Simulation summary

[PBEsol] ordered Ga₀.₂Al₀.₈N [I-4, no. 82]: formation energy per atom = -1.32 eV atom⁻¹
[PBEsol+SOC] Fr₄ZnSb₂ [R-3m, no. 166]: formation energy per atom = -0.38 eV atom⁻¹
[SevenNet-l3i5 (machine-learned potential)] B5N2P2As [Cm] (remark: doubtful: it relaxed to a cell whose proportions differ from the given one's by over 8%): polycrystalline shear modulus in the Voigt-Reuss-Hill approximation = 131.9 GPa, Hill-averaged Young's modulus = 321.8 GPa, isotropic Poisson ratio (VRH) = 0.220, Vickers hardness (empirical model) = 19.92 GPa, longitudinal sound speed in the polycrystalline material = 9.654 km/s, polycrystalline transverse sound velocity = 5.786 km/s
[HSE06] MgGeN₂ [R-3m, no. 166], biaxially strained by +1.5% in the (10-10) plane: theoretical band-gap energy = 3.48 eV; vs experimental value: MgGeN2 (Pna21): band gap 4.28 eV (film, optical transmittance)
[evGW0@r2SCAN] ilmenite-type NiTiO₃ (remark: not the ground state): theoretical band-gap energy = 4.13 eV
[PBE0] BiSAt [P2₁/m, no. 11], ε_[100] = +4.5%, uniaxial: theoretical band-gap energy = 2.65 eV
[r2SCAN] Ti4Co2AlGa5 [I4mm]: formation energy per atom = -0.44 eV atom⁻¹
[SCAN] NbVIr₂O₈ [Immm, no. 71]: average DOS within approximately ±0.4 eV of the Fermi level = 0.306 states/eV per atom, spin polarisation of the electronic states near the Fermi level = 18.72 %, maximum local spin moment = 1.206 μB
[PET-MAD-S 1.6 (machine-learned potential)] CuO [P4₂/mmc, no. 131], ε_[001] = +1.2%, uniaxial: volume per atom = 10.7 Å^3/atom; vs experimental value: unstrained CuO (C2/c): volume 9.85 Å³/atom (diffraction)
[TASK] Mg₂CdZnTe₄ [Cm, no. 8], ε_[010] = +1.5%, uniaxial: theoretical band-gap energy = 2.79 eV
[r2SCAN+D3(BJ)] Sc3BrCl2I6 [Cm] (remark: doubtful): harmonic average of the effective mass of holes over crystal directions = 1.810 m₀
[PET-OMat-S (machine-learned potential)] Be₃Zn₃S₄Te₂ [P3m1, no. 156]: incompressibility = 65 GPa